{"formula": "tantalum diselenide", "sg": "C2/m, no. 12", "observed": "TaSe2 (P63/mmc): plasma energy = 0.746 eV (along c, from the spectral weight below 2,000 cm⁻¹, by infrared reflectivity, on a single crystal)", "xc": "r2SCAN+rVV10", "plasma frequency [eV]": 2.73, "rms Fermi velocity [×10⁵ m/s]": 3.96, "resistivity times mean free path [×10⁻¹⁶ Ω m²]": 28.1, "lowest plasma frequency [eV]": 1.44, "highest plasma frequency [eV]": 4.16, "resistivity times mean free path along best axis [×10⁻¹⁶ Ω m²]": 13.1}